| Crystal | Symmetry | Method | Longitudinal sound velocity [km s⁻¹] | Shear wave velocity [km s⁻¹] | T_Debye [K] | experiment |
|---|---|---|---|---|---|---|
| chalcopyrite CdSnAs2 | I-42d | vdW-DF-cx | 3.86 | 2.02 | 219 | transverse speed of sound = 2.06 km/s, Debye temperature = 234 K (from data near 4 K, thermal conductivity) |
| YBCO (Ba2YCu3O7) | - | PBE | 5.39 | 2.94 | 404 | longitudinal speed of sound = 4.2 km/s (ceramic, 300 K), transverse speed of sound = 2.6 km/s (ceramic, 300 K), Debye temperature = 430 K (calorimetric, low-temperature limit) |
| Rh | - | RPBE | 6.01 | 3.47 | 470 | longitudinal speed of sound = 6190 m/s, transverse speed of sound = 3470 m/s, or 3.47 km/s, Debye temperature = 480 K (0 K) |
| chalcopyrite CdSnP2 | I-42d | PBEsol | 4.65 | 2.49 | 280 | Debye temperature = 264 K (chalcopyrite) |
| half-Heusler NbFeSb | - | revPBE | 5.61 | 3.05 | 386 | Debye temperature = 375 K (polycrystal, calorimetric, C/T vs T² fit below 11 K) |
| roquesite (CuInS2) | - | LAK | 4.84 | 2.51 | 293 | Debye temperature = 273 K (T -> 0 K) |
| Ni3 S2 | R32 | PBEsol | 6.13 | 3.18 | 452 | - |
| Co1 Ge3 La1 | I4mm | revTPSS | 5.02 | 2.88 | 362 | - |
| Ni | - | BEEF-vdW | 5.86 | 3.19 | 470 | longitudinal speed of sound = 6040 m/s, or 6.04 km/s (298 K), transverse speed of sound = 3.15 km/s, Debye temperature = 456 K (calorimetric, low-temperature limit) |
| pyrite-type PtSb2 | Pa-3 | BEEF-vdW | 3.94 | 2.20 | 250 | Debye temperature = 325 K (single crystal, 300 K, calorimetric, approximate, n-type, n = 2.26e18 cm-3 at 77 K, heat capacity) |
| V2AlC MAX phase | - | rVV10 | 8.45 | 5.18 | 740 | longitudinal speed of sound = 7.989 km/s (polycrystal, ultrasonic speeds of sound), transverse speed of sound = 4.91 km/s (by ultrasonic pulse echo, on a polycrystal), Debye temperature = 681 K (211 MAX phase, calorimetric) |
| LiH | Fm-3m | RPBE | 10.5 | 7.06 | 1123 | longitudinal speed of sound = 10.15 km/s (polycrystal, 298 K, 7Li isotope, Voigt average of single-crystal constants, ultrasound), transverse speed of sound = 7.18 km/s (polycrystal, 298 K, 6Li isotope, ultrasound), Debye temperature = 1135 K (from elastic constants, from ultrasonic elastic constants) |